DFT results

PBEsol run on HgZn3Se3Te (P3m1) finished: G_VRH = 20.56 GPa, isotropic Young's modulus in the Voigt–Reuss–Hill (VRH) scheme = 54.85 GPa, single-crystal elastic constant C11 = 80.65 GPa, single-crystal elastic constant C12 = 41.52 GPa, single-crystal elastic constant C13 = 36.08 GPa, single-crystal elastic constant C33 = 109.9 GPa
r²SCAN run on Cs3RbLi2P2 (Pm), +1.5% uniaxial strain along [100] finished: mean atomic volume = 34.7 Å³ per atom
MACE-MPA-0 (machine-learned potential) run on MnFeNiGa (F-43m) finished: longitudinal sound speed in the polycrystalline material = 5.453 km s⁻¹, polycrystalline transverse sound velocity = 2.863 km s⁻¹, Debye temperature (elastic) = 414.8 K
HISS run on Cu2InAlTe2Se2 (P1) finished: mean atomic volume = 25.8 Å³ per atom
r²SCAN run on rhombohedral ordered Ga0.5Al0.5P0.75Sb0.25 (R3m), sheared by +2.25% between the [0001] and [1-100] axes finished: lowest zone-centre optic mode frequency (negative when imaginary) = 51.00 cm⁻¹
MACE-MPA-0 (machine-learned potential) run on monoclinic Hg6SSe2Te3 (Pm) finished: ΔHf = -0.18 eV atom⁻¹
PBEsol run on cubic CsK3AuCl3 (Pm-3m), (111)-plane biaxial strain: +3% finished: energy relative to the unstrained structure = 3.606 meV per atom, average in-plane stress (tensile positive) = 0.534 GPa
PBEsol run on rhombohedral Nb2W5 (R-3m), (0001)-plane biaxial strain: -0.5% finished: lowest zone-centre optic mode frequency (negative when imaginary) = 140.2 cm⁻¹
PBEsol run on orthorhombic Au2Ag (Immm) finished: mean atomic volume = 16.8 Å³ per atom
optB88-vdW run on Z phase (NbCrN), +2% uniaxial deformation along [001] finished: mean atomic volume = 11.5 Å³ per atom; vs measured: unstrained NbCrN (P4/nmm): volume = 11.36 Å³/atom (diffraction)
HSE12s run on tetragonal MgPtPd2 (P4/mmm), (001)-plane biaxial strain: +1% finished: lowest zone-centre optic mode frequency (negative when imaginary) = 116.0 cm⁻¹
PBEsol run on Fe3Zn (Pm-3m) finished: bulk modulus = 141 GPa